Computed values

1. tetragonal BaCu2O2 [I41/amd, tetragonal], +1% [100] uniaxial strain: r²SCAN calculated smallest direct gap 1.612 eV
2. trigonal SnSb2O6 [P-31m, trigonal]: LDA calculated smallest direct gap 1.450 eV
3. monoclinic C6N6O3 [P21, monoclinic], under biaxial strain of +0.75% in the (001) plane: r²SCAN+rVV10 calculated smallest direct gap 3.048 eV
4. triclinic C4H6Cl10Si4 [P-1, triclinic]: HSE06+D3 calculated smallest direct gap 6.516 eV
5. Ba3CaS4 [P4/mmm], on the lattice of Ba3CaSe4: HSEsol calculated smallest direct gap 3.118 eV
6. tetragonal TlS [I4/mcm]: LDA calculated smallest direct gap 0.754 eV; vs experiment: TlS (TlS II, α-NaFeO2 type, R-3m): optical gap = 1.0 eV (298 K, metastable high-pressure phase, measured at ambient pressure; approximate, ±0.1 eV, optical absorption)
7. vacancy-ordered double perovskite cesium tellurium chloride [Fm-3m, cubic]: DD-r²SCANH calculated smallest direct gap 4.920 eV
8. monoclinic Ag2AlInS2Te2 [C2, monoclinic]: revTPSS calculated smallest direct gap 0.856 eV
9. triclinic C36H32O4 [P-1, triclinic], 1 GPa: r²SCAN+D3(BJ) calculated smallest direct gap 3.574 eV
10. PX-phase lead titanate, 10 GPa: PBEsol calculated smallest direct gap 1.814 eV
11. NiAs-type magnesium sulfide: PBEsol calculated smallest direct gap 3.523 eV
12. cubic SrSiCl6 [Fm-3m, cubic], fixed BaSiCl6 cell: PBEsol calculated smallest direct gap 2.389 eV
13. orthorhombic Ag2CdSiSe2Te2 [Fmm2, orthorhombic], ε_biax = +2% in the (001) plane, all other strains zero: TM calculated smallest direct gap 0.290 eV
14. triclinic niobium pentaiodide [P-1, triclinic], 8 GPa: HSE06+D3(BJ) calculated smallest direct gap 0.741 eV, hole mass (harmonic mean over directions) 0.306 m_e
15. monoclinic In3GaSe3S [Cm, monoclinic], under biaxial strain of -2% in the (100) plane: r²SCAN0 calculated smallest direct gap 2.677 eV
16. monoclinic LiAuH2S2 [Pm, monoclinic]: HSE06@PBE calculated smallest direct gap 1.665 eV
17. C8H6BrN [P-1]: r²SCAN+D3(BJ) calculated smallest direct gap 3.762 eV
18. tetragonal MgPb5O6 [P4mm, tetragonal], 3 GPa: vdW-DF calculated smallest direct gap 1.960 eV
19. orthorhombic BaSr3Pb4Bi4S2 [Amm2, orthorhombic]: HSE06 calculated smallest direct gap 0.297 eV
20. AlSeF [C2/m]: HSE06+D3(BJ) calculated smallest direct gap 4.533 eV
21. triclinic C4H5BrN2O [P-1, triclinic]: r²SCAN+D4 calculated smallest direct gap 4.170 eV
22. tetragonal K2TaSBr5 [I4mm, tetragonal]: CAM-B3LYP calculated smallest direct gap 5.705 eV
23. alpha-TeO2 [P41212], +2% biaxial strain in the (001) plane: HSE06 calculated smallest direct gap 4.113 eV, hole mass (harmonic mean over directions) 3.733 m_e, median energy of the optical transitions 7.814 eV, energy relative to the unstrained cell 1.963 meV/atom, mean in-plane stress, positive in tension 1.408 GPa; vs experiment: unstrained TeO2 (alpha-TeO2 (paratellurite), P41212): smallest direct gap = 3.79 eV (powder, diffuse reflectance spectroscopy)
24. Al7PAs2Sb4 [R3m]: evGW@r²SCAN calculated smallest direct gap 1.446 eV
25. trigonal GaAlB2P4 [P3m1, trigonal]: r²SCAN+D3(BJ) calculated smallest direct gap 0.938 eV
26. CsRbI2O6 [Pm]: DD-RSH-CAM calculated smallest direct gap 5.898 eV, median energy of the optical transitions 11.74 eV
27. tetragonal CaZrN2 [P4/nmm, tetragonal]: HSE06 calculated smallest direct gap 2.564 eV
28. rhombohedral SbNi2GaO6 [R3, rhombohedral]: CAM-B3LYP calculated smallest direct gap 6.413 eV, largest spin moment on one atom 1.705 μB
29. ε-tellurium tetraiodide: HSE06+D3 (remark: doubtful: the step to a band edge, which was taken from another method's bands, may not hold here) calculated smallest direct gap 2.556 eV
30. hexagonal tin carbide [P63mc, hexagonal], -0.8% [11-20] uniaxial strain: optB88-vdW calculated smallest direct gap 1.211 eV
31. Mg2Cd3SeTe4 [Cm]: HSE06 calculated smallest direct gap 2.029 eV
32. scheelite lutetium orthovanadate, +3% [110] uniaxial strain: vdW-DF2 calculated smallest direct gap 2.415 eV; vs experiment: unstrained LuVO4 (I41/amd): band gap = 3.8 eV (single crystal)